DFT results

At the HSE level, rhombohedral CdHg3MgTe5 (space group No. 160) (pressure: 4.5 GPa) shows a volume of 32.0 Å³ per atom.
At the PET-OMat-S (machine-learned potential) level, orthorhombic Ta3CoAu2Zn6 (space group No. 65) (remark: not the ground state) shows a volume of 15.5 Å³ per atom.
According to r²SCAN, tetragonal Mo3B2 (space group No. 127) has a volume of 11.4 Å³ per atom.
According to r²SCAN, LuBiO2 (space group R-3m) has a volume of 17.6 Å³ per atom.
Experiment gives Fe7Pb7F34 (C2/m) a volume of 14.24 Å³/atom (diffraction). At the GGA-PBEsol level, monoclinic Fe7Pb7F34 (space group No. 12) (remark: not the ground state) shows a volume of 14.3 Å³ per atom.
At the LDA level, orthorhombic CoTe5 (space group No. 65) shows a volume of 26.9 Å³ per atom.
According to HSE, K2SnBr6 (space group I4/m) has a volume of 34.7 Å³ per atom.
In the lab, ZrSi2 (Cmcm) shows a volume of 16.71 Å³/atom (diffraction). According to r²SCAN, ZrSi2 (space group P6222) has a volume of 16.6 Å³ per atom.
According to r²SCAN, ScGaO3 (space group P63/mmc) has a volume of 11.7 Å³ per atom.
According to HSE06+D3, monoclinic lead(IV) bromide (space group No. 15) (pressure: 8 GPa) has a volume of 26.5 Å³ per atom.
According to GGA-PBEsol, Ga6AlN3Sb4 (space group Imm2) has a volume of 20.0 Å³ per atom.
At the GGA-PBEsol level, tetragonal Cd2TiO4 (space group No. 95) shows a volume of 12.9 Å³ per atom.